First-principles data

* RbOs2O6 in Fd-3m: BEEF-vdW net magnetic moment μ 0.00 μB/atom
* Zn2Mo3O8 in P63mc, on the r2SCAN+U structure: G₀W₀@PBE computed energy gap 2.73 eV; vs experiment: band gap 1.75 eV (polar hexagonal A2Mo3O8 (kamiokite type), single crystal, optical transmittance)
* rock-salt KCl in Fm-3m: optB86b-vdW formation enthalpy -2.17 eV per atom; vs experiment: formation enthalpy -436 kJ/mol (NaCl type)
* Ca12Al14O33 in I-4: RPBE (remark: without LO-TO splitting) ω_max(Γ) 870 cm⁻¹
* CaMgSi in Pnma: r2SCAN+rVV10 binding energy per atom relative to free atoms 3.46 eV per atom
* Ba2YInSe5 in Cmc2_1: LAK formation enthalpy -1.88 eV per atom
* ilmenite NaBiO3 in R-3, on the r2SCAN structure: an optimally tuned hybrid with spin-orbit coupling computed smallest direct band-gap energy Eg,dir 3.26 eV
* antifluorite Li2Se: RPBE atomic volume 18.8 A^3/atom; vs experiment: volume 18.05 Å³/atom (diffraction)
* cubic perovskite CaTiO3: r2SCAN meta-GGA unit-cell edge length a 3.856 Å; vs experiment: a = 3.81 Å (E2_1 (perovskite type))
* Ba4Ge3S9Cl2 in P6_3: r2SCAN meta-GGA binding energy per atom relative to free atoms 4.31 eV per atom
* tetragonal BiOCl: r2SCAN meta-GGA formation enthalpy -1.41 eV per atom; vs experiment: formation enthalpy -366.9 kJ/mol (298.15 K)
* CdCl2-type FeCl2: BLYP (remark: it relaxed far from the starting structure) atomic volume 39.7 A^3/atom; vs experiment: volume 21.91 Å³/atom (diffraction)
* Ba3P3O10Cl in Pca2_1: HSE06+D3 atomic volume 16.2 A^3/atom; vs experiment: volume 16.64 Å³/atom (293 K, diffraction)
* Pb2VO2(SeO3)2Cl in P2_1: BLYP atomic volume 17.9 A^3/atom; vs experiment: volume 15.75 Å³/atom (293 K, diffraction)
* 211 MAX phase V2AlC: r2SCAN+D4 G (polycrystalline average) 141 GPa, Young's modulus (isotropic average) 339 GPa, effective isotropic Poisson ratio 0.202, elastic constant C11 360 GPa, elastic constant C12 91.1 GPa, elastic constant C13 113 GPa; vs experiment: shear modulus 116 GPa (polycrystal, ultrasonic speeds of sound), Young's modulus 277 GPa (polycrystal, sound velocity), Poisson's ratio 0.2 (211 MAX phase)
* cubic BaSnO3, structure from r2SCAN relaxation: r2SCAN0 computed smallest direct band-gap energy Eg,dir 4.17 eV; vs experiment: smallest direct gap 3.57 eV (cubic perovskite, single crystal, 300 K, STEM-EELS)